Calculated properties

| crystal | symmetry | case | experimental value | method | remark | result |
|---|---|---|---|---|---|---|
| NbMoN$_2$Br$_2$ | P$\bar{6}$m2 | - | - | optB88-vdW | doubtful: it includes the strain energy of another functional's geometry | energy of formation -0.14 eV per atom |
| Ti$_3$Mo$_3$Al$_2$C$_4$ | P$\bar{3}$m1 | under 4 GPa pressure | - | r2SCAN | doubtful: the average over energy may be far from the value at the Fermi level itself, and can even change the other way | density of states within about 0.4 eV of the Fermi level 0.419 states/eV per atom |
| zinc blende InN | - | under biaxial strain of -4.5% in the (001) plane, other dimensions fixed | - | r2SCAN | - | energy relative to the unstrained cell 66.47 meV/atom; mean in-plane stress, positive in tension -16.28 GPa |
| demicheleite-(Cl) (BiSCl) | - | (001) plane strained biaxially by -1% | - | r2SCAN | - | mean electron mass 0.61 electron masses |
| MgCdTe2 | P3m1 | - | - | PBEsol | doubtful | static permittivity 9.4 |
| Na$_6$Se$_2$O$_8$FCl | Fm$\bar{3}$m | - | - | PBE+D4 | - | volume 15.7 Å³ per atom |
| In5GaSb6 | Pm | -1.2% uniaxial strain along [010] | - | PBEsol | doubtful | energy relative to the unstrained cell 0.567 meV/atom |
| LaMnSi$_2$ | Cmcm | (010) plane strained biaxially by -1% | unstrained LaMnSi2 (Cmcm): volume = 18.86 Å³/atom (293 K, diffraction) | MACE-MPA-0 (machine-learned potential) | - | volume 18.8 Å³ per atom |
| Cs$_2$ScAgCl$_6$ | P4/mmm | P4/mmm ordering, 67% unlike pairs | - | PBEsol | - | energy relative to the Fm-3m order 18.73 meV/atom |
| ZnSnO$_2$ | Pm | - | - | PBE | - | shortest distance from O to its first shell of neighbours 1.986 Å; longest distance from O to its first shell of neighbours 2.239 Å |
| Ag$_3$VO$_4$ | P$\bar{1}$ | - | Ag3VO4 (C2/c): volume = 14.55 Å³/atom (153 K, diffraction) | PET-OMAD-S (machine-learned potential) | - | volume 14.0 Å³ per atom |
| Pb3P2As4Cl4 | P3m1 | at 6 GPa | - | rev-vdW-DF2 | - | volume 22.5 Å³ per atom |
| AlB2-type YB$_2$ | - | - | - | r2SCAN | - | elastic constant C13 78.70 GPa; elastic constant C33 353.7 GPa; elastic constant C44 167.1 GPa; Poisson's ratio (Hill average) 0.141; longitudinal speed of sound in a polycrystal 8.658 km/s; transverse speed of sound in a polycrystal 5.595 km/s |
| wurtzite InAs | P6$_3$mc | - | InAs (F-43m): volume = 27.79 Å³/atom (diffraction) | r2SCAN | - | volume 28.5 Å³ per atom |
| cubic perovskite CaTiO$_3$ | - | - | CaTiO3 (Pnma): volume = 11.18 Å³/atom (diffraction) | WC | - | volume 11.4 Å³ per atom |
| tetragonal PbTiO3 | P4mm | - | - | HSEsol | - | calculated smallest direct gap 3.460 eV |